Computed values

| formula | space group | theory | result | expt. |
|---|---|---|---|---|
| monoclinic SrAl2SiN4 | Pc | HSE06 | computed minimum direct band gap 3.46 eV | - |
| tetragonal La2Cu2Ag | P4/mbm | GGA-PBE | magnetic moment per atom 0.00 μ_B/atom | - |
| cubic YPd3S4 | Pm-3n | r²SCAN | formation energy per atom -1.05 eV atom⁻¹ | - |
| ScNi2In | Fm-3m | r²SCAN | shear modulus of elasticity 59 GPa; E-modulus 155 GPa | - |
| cubic BaRh4P12 | Im-3 | GGA-PBE | magnetic moment per atom 0.00 μ_B/atom | - |
| monoclinic KPO3 (potassium metaphosphate) | P21/c | r²SCAN | formation energy per atom -2.45 eV atom⁻¹ | KPO3 (monoclinic, P21/c): formation enthalpy = -1246 kJ/mol |
| hexagonal LuSiB | P-6m2 | r²SCAN | density 8.46 g/cm³; decomposition energy ΔE_d (compound minus competing phases) -7 meV per atom; energy of cohesion 5.75 eV atom⁻¹; N(E_F) 0.15 per eV per atom | - |
| tetragonal CuAlBr4 (cuprous aluminum tetrabromide) | P-42c | r²SCAN | mean atomic volume 29.3 Å3/atom | volume = 29.04 Å³/atom (293 K, diffraction) |